DFT results

[PET-OMat-S (machine-learned potential)] fluorite-type H2Sc in Fm-3m: polycrystalline longitudinal elastic wave velocity v_l = 7.430 km/s, polycrystalline transverse sound velocity = 4.095 km/s, Debye temperature from elastic constants = 650.5 K
[HSE06@PBE] orthorhombic AlGa2N3 in Immm: computed smallest direct gap = 2.636 eV; vs experimental value: AlGa2N3 (alloy, P63mc): band gap = 4.09 eV (film, photoluminescence peak)
[RPBE] hexagonal HgLiNa in P-6m2, using the NaAuHg cell parameters: density of states N(E) averaged over approximately E_F ± 0.2 eV = 0.492 states/eV per atom, average Fermi velocity = 7.355 10⁵ m/s, shear modulus (VRH average) = 9.01 GPa, Hill Young's modulus E_H = 23.76 GPa, elastic constant C11 = 46.20 GPa, elastic constant C12 = 20.69 GPa
[PET-OMat-S (machine-learned potential)] MnFePd3Ni3 in Amm2: formation enthalpy = -0.11 eV/atom
[revTPSS] ordered GeS1.5Se0.5, nanosheet (remark: doubtful): ionisation energy = 5.95 eV
[PBE0@PBE] Bi2GeSeTe3, nanosheet: computed band gap E_g = 1.02 eV
[GFN1-xTB (tight binding)] cubic ordered InSb0.25As0.75 in P-43m: volume per atom = 29.7 A^3/atom
[GFN1-xTB (tight binding)] monoclinic PtS2Se2Zr in P2/m (remark: doubtful: it relaxed to a cell whose proportions differ from the given one's by over 8%): min. optical phonon freq. at Γ (imag. as negative) = -65.83 cm^-1
[SevenNet-0 (machine-learned potential)] hexagonal C2WZr in P-6m2 (remark: without LO-TO splitting): maximum zone-center phonon frequency (no LO-TO splitting) = 616 cm^-1
[DFT (LDA)] Ga2AlAs3 in Imm2, +2% biaxial strain in the (001) plane: strain energy = 6.349 meV atom⁻¹, mean in-plane stress σ_∥ (positive = tensile) = 2.229 GPa
[DFT (LDA)] rhombohedral NiZn in R-3m: volume per atom = 11.3 A^3/atom; vs experimental value: NiZn (Pm-3m): volume = 12.30 Å³/atom (diffraction)
[DFT-r2SCAN] rhombohedral Al2BaHfO6 in R32: volume per atom = 10.8 A^3/atom
[DFT-HSE06] rhombohedral As2B5P3 in R3m, [0001] axis strained uniaxially by -3%: computed smallest direct gap = 3.446 eV
[DFT-r2SCAN] tetragonal NbO6ScSr2 in P4/mmm (remark: doubtful): hole eff. mass (directional harmonic avg.) = 1.450 m0
[MACE-MPA-0 (machine-learned potential)] PtSi4 in P4/nbm, -1.5% uniaxial strain along [100]: volume per atom = 15.2 A^3/atom
[DFT-PBEsol] monoclinic O5TaV in P2_1/m, +1.2% equibiaxial strain in (001): longest center-to-vertex distance in the V coordination polyhedron = 1.975 Å, ε_⊥ (normal to the (001) plane) = -0.984 %
[DFT-r2SCAN] orthorhombic Bi2O6PbRu in Pmm2, under 8 GPa: unit-cell edge length a = 3.780 Å, unit-cell parameter b = 6.878 Å, c-axis lattice parameter = 5.562 Å, ρ = 9.442 g/cc, mean nearest-neighbor separation = 2.060 Å, shortest Ru nearest-neighbour distance = 1.807 Å
[DFT-PBE] Sr2TiMnO6 in P4/mmm (remark: not the ground state): volume per atom = 11.8 A^3/atom
[DFT (LDA)] Sn3SiO8 in R-3: volume per atom = 9.8 A^3/atom
[PBE+D3(BJ)] monoclinic Al2B4N3P3 in Cm: unit-cell edge length a = 14.04 Å, unit-cell parameter b = 2.873 Å, c-axis lattice parameter = 8.769 Å, ρ = 2.523 g/cc, mean nearest-neighbor separation = 1.641 Å, β angle of the conventional unit cell = 120.3 deg
[DFT-PBE] monoclinic Nb2O8TaV in P2/m, -1% equibiaxial strain in (100): maximum spin magnetic moment on a single atom = 1.526 μB, strain energy = 1.795 meV atom⁻¹, mean in-plane stress σ_∥ (positive = tensile) = -2.289 GPa
[DFT-PBEsol] orthorhombic Ni3Pd in Pmmn: magnetic moment per atom = 0.59 Bohr magnetons per atom; vs experimental value: Ni0.75Pd0.25 (alloy, Fm-3m): saturation moment per atom = 0.59 μB
[MACE-MPA-0 (machine-learned potential)] rhombohedral ordered ScIn0.5Ga0.5O3 in R-3, R-3 site ordering, fraction of unlike pairs = 100%: formation enthalpy = -2.73 eV/atom
[DFT-PBEsol] cubic Li2O4W in Fd-3m, -2.4% equibiaxial strain in (001): min. optical phonon freq. at Γ (imag. as negative) = 98.07 cm^-1, average high-frequency dielectric constant = 3.474
[DFT-PBE] fluorite O2Ti: min. optical phonon freq. at Γ (imag. as negative) = -84.79 cm^-1, average high-frequency dielectric constant = 10.11, zero-frequency electronic refractive index (directional average) = 3.180, birefringence Δn (n_e − n_o) = 0.000; vs experimental value: O2Ti (P42/mnm): electronic permittivity = 6.34 (average over crystal directions); O2Ti (phase not stated): refractive index = 2.7 (in the visible); O2Ti (rutile, P42/mnm): size of the birefringence = 0.287 (at 589 nm)
[AM05] cubic Co7Si6Ti4 in Im-3m: density of states N(E) averaged over approximately E_F ± 0.4 eV = 0.465 states/eV per atom
[DFT-PBEsol] rhombohedral CaHfNP in R3m: density of states N(E) averaged over approximately E_F ± 0.2 eV = 0.161 states/eV per atom, average Fermi velocity = 5.676 10⁵ m/s
[DFT (LDA)] trigonal Al8N5P3 in P3m1 (remark: doubtful: it includes the strain energy of another functional's geometry): formation enthalpy = -0.98 eV/atom
[SevenNet-l3i5 (machine-learned potential)] orthorhombic BrCl5Na6 in Cmmm, -1% equibiaxial strain in (010): volume per atom = 23.5 A^3/atom
[PET-OMAD-S (machine-learned potential)] hexagonal AgAu in P-6m2: volume per atom = 16.8 A^3/atom
[DFT-PBE] rock salt ErS (remark: not the ground state): volume per atom = 21.6 A^3/atom; vs experimental value: volume = 20.15 Å³/atom (diffraction)
[DFT-PBE] orthorhombic BaO6PbZr2 in Pmm2, [100] axis strained uniaxially by -1.2%: longest center-to-vertex distance in the O coordination polyhedron = 2.265 Å, mean ε_trans = 0.359 %